First-principles data

We ran r2SCAN on Sc₄Ni₂RhIn intermetallic [R3̄m] and found that its volume is 17.6 Å^3/atom.
When the yttrium magnesium silicide YMgSi₂ [Pnma] is calculated with r2SCAN, the volume is 19.8 Å^3/atom.
When manganese tetraboride [Immm] is calculated with r2SCAN, the volume is 7.3 Å^3/atom. Experimentally, MnB4 (C2/m) has a volume of 7.33 Å³/atom (diffraction).
We ran r2SCAN on orthorhombic lead antimonate [Ima2] and found that its volume is 14.1 Å^3/atom. When it is measured, the volume is 13.93 Å³/atom (diffraction).
We ran r2SCAN on YRuSn intermetallic [P6̄2m] and found that its volume is 21.0 Å^3/atom.
We ran r2SCAN+rVV10 on C₁₄H₁₈BrClN₂ [P1̄] and found that its volume is 9.5 Å^3/atom.
We ran r2SCAN on La₁₂ZnAl₃ intermetallic [P4/mmm] and found that its volume is 30.9 Å^3/atom.
When the lithium strontium indium fluoride LiSrInF₆ [P312] is calculated with r2SCAN, the volume is 14.5 Å^3/atom.
We ran r2SCAN on Sr2Pt4AuSn3 [P-4m2] and found that its volume is 22.8 Å^3/atom.
When C₂₄H₃₀Cl₄N₄O₂ [P1̄] is calculated with r2SCAN+rVV10, the volume is 9.9 Å^3/atom.
When ScRhGe [Pnma] is calculated with r2SCAN, the volume is 16.6 Å^3/atom.
We ran r2SCAN on the barium beryllium arsenide BaBe₈As₆ [R3̄] and found that its volume is 17.8 Å^3/atom.
We ran r2SCAN on ScRhZn intermetallic [Cmcm] and found that its volume is 16.5 Å^3/atom.
When La4IrAsSe2 [P2/m] is calculated with r2SCAN+rVV10, the volume is 28.5 Å^3/atom.
We ran r2SCAN on LaNiAl₃ intermetallic [I4mm] and found that its volume is 19.3 Å^3/atom.
We ran r2SCAN on CeIr2Si2 [P4/nmm] and found that its volume is 17.0 Å^3/atom. Experimentally, CeIr2Si2 (I4/mmm) has a volume of 17.00 Å³/atom (diffraction).
We ran r2SCAN on LaMg4Cu [P-62m] and found that its volume is 23.3 Å^3/atom.
When PaPo₂ [Immm] is calculated with r2SCAN+rVV10, the volume is 33.4 Å^3/atom.
When the sodium barium plutonium chloride Na₂BaPuCl₈ [P2/m] is calculated with r2SCAN+rVV10, the volume is 26.7 Å^3/atom.
When Na₂Ra₂UO₂S₄ [P1̄] is calculated with r2SCAN, the volume is 24.5 Å^3/atom.
We ran r2SCAN on the lanthanum yttrium indium nitride LaY₂InN [P4/mmm] and found that its volume is 24.0 Å^3/atom.
We ran r2SCAN on SrMg₂(AsO₄)₂ [P1̄] and found that its volume is 12.8 Å^3/atom.
We ran r2SCAN on RhAu2Zn6 [C2/m] and found that its volume is 14.5 Å^3/atom.
When alpha-rubidium azide [I4/mcm] is calculated with r2SCAN, the volume is 18.6 Å^3/atom.